Benchmark for Na3SiTe3 (P21/c)

### Density
| source | value | notes |
|---|---|---|
| expt. | 3.7 g/cm³ | K6Sn2Te6 type, direct density measurement |
| r2SCAN | 3.65 g/cm³ | calculated |
| r²SCAN+rVV10 | 3.75 g/cm³ | calculated |

### Volume
| source | value | notes |
|---|---|---|
| expt. | 30.87 Å³/atom | diffraction |
| r²SCAN+rVV10 | 30.38 Å³/atom | calculated |
| r2SCAN | 31.19 Å³/atom | calculated |